formula; symmetry; functional; bulk elastic modulus [GPa]; experiment
K2TiMoO6; P4/mmm, #123; PET-OMat-S (machine-learned potential); 149; -
TiTaNb2Rh4; Amm2, #38; PET-OMat-S (machine-learned potential); 210; -
Mn3NiN (manganese nickel nitride); P4/mmm, #123; PET-OMat-S (machine-learned potential); 148; -
NbSi2C3; Imm2; SevenNet-l3i5 (machine-learned potential); 179; -
WC-type tungsten mononitride; -; GGA-PBEsol; 406; bulk modulus = 383 GPa
ordered In0.8Ga0.2P; I-4m2, #119; GGA-PBE; 62; -
CGeSi4; P3m1, #156; PET-MAD-S 1.6 (machine-learned potential); 105; -
ordered In0.5Ga0.5Sb; P3m1, #156; GGA-PBEsol; 46; -
SrAlGeH; P3m1; GGA-PBEsol; 52; -
Y2AsPO8; I-42d, #122; MACE-MPA-0 (machine-learned potential); 71; -
LiSbTe2; R-3m, #166; PET-MAD-S 1.6 (machine-learned potential); 30; -
Li5HfNAs2; P4/mmm, #123; r²SCAN; 68; -
Ba2GaSbO6; P4/mmm, #123; SevenNet-l3i5 (machine-learned potential); 120; -
SnSiO4; I41md; MACE-MPA-0+D3(BJ) (machine-learned potential); 219; -
NbW3CN3; Cm, #8; MACE-MPA-0 (machine-learned potential); 376; -
L12 ScPt3; Pm-3m; GGA-PBEsol; 230; -
ordered Ta0.4Nb0.6C; P-6m2, #187; PET-OMat-S (machine-learned potential); 271; -
YYbAl2O6; P-3m1, #164; SevenNet-0 (machine-learned potential); 145; -
wurtzite GaAs; P63mc; GFN1-xTB (tight binding); 56; GaAs (phase not stated): bulk modulus = 76.9 GPa (77 K)
bcc tungsten; -; vdW-DF-cx; 330; bulk modulus = 308 GPa (bcc, earlier compression experiment)
GaScO3; R-3c, #167; r²SCAN; 160; -
Bi2Sb2SeTe5; R3m; MACE-MPA-0+D3(BJ) (machine-learned potential); 38; -
AlB2-type yttrium diboride; -; r²SCAN; 168; -
TaW3CN3; P3m1; PET-MAD-S 1.6 (machine-learned potential); 307; -
CsCl-type ScPt; -; rev-vdW-DF2; 145; -
Al3As2Sb; Cm, #8; PET-OMAD-S (machine-learned potential); 60; -
cubic perovskite rubidium magnesium fluoride; Pm-3m, #221; GGA-PBEsol; 72; -
Pd (palladium); Fm-3m, #225; LAK; 130; bulk modulus = 180 GPa (fcc)
RbMgBO3; P63/mmc; GGA-PBEsol; 103; -
Li3Au; Fm-3m, #225; revPBE; 36; -
La2MoFeSi2; P-4m2, #115; SevenNet-0 (machine-learned potential); 67; -
ZnHgS2; P3m1; GGA-PBE; 57; -